Computed values

Q: What does r²SCAN give for monoclinic Ta3Y2NdO12 (space group #15)?
A: The high-frequency dielectric constant is 4.30, the min. optical phonon freq. (Γ point) is 82 cm^-1 and the maximum zone-center phonon frequency with LO-TO splitting is 827 cm^-1.

Task: estimate the r²SCAN result for kyanite (Al2SiO5).
Answer: high-frequency dielectric constant 2.92, min. optical phonon freq. (Γ point) 179 cm^-1 and maximum zone-center phonon frequency with LO-TO splitting 1095 cm^-1

Task: estimate the r²SCAN result for Ga2HfO5 (space group Cmcm).
Answer: high-frequency dielectric constant 3.79, min. optical phonon freq. (Γ point) 48 cm^-1 and maximum zone-center phonon frequency with LO-TO splitting 831 cm^-1

Q: What does r²SCAN give for monoclinic neodymium tantalate (NdTaO4) (space group #15)?
A: The high-frequency dielectric constant is 4.29, the min. optical phonon freq. (Γ point) is 105 cm^-1 and the maximum zone-center phonon frequency with LO-TO splitting is 825 cm^-1.
In experiments on it, the electronic permittivity is 4.57 (M-type fergusonite, I2/a, ceramic, 300 K, infrared reflectivity fit).

Task: estimate the HSE06 result for monoclinic TiGd2O5 (space group #14).
Answer: high-frequency dielectric constant 3.78, min. optical phonon freq. (Γ point) 58 cm^-1 and maximum zone-center phonon frequency with LO-TO splitting 863 cm^-1

Task: estimate the r²SCAN result for triclinic HfSc2O5 (space group #2).
Answer: high-frequency dielectric constant 4.42, min. optical phonon freq. (Γ point) 98 cm^-1 and maximum zone-center phonon frequency with LO-TO splitting 754 cm^-1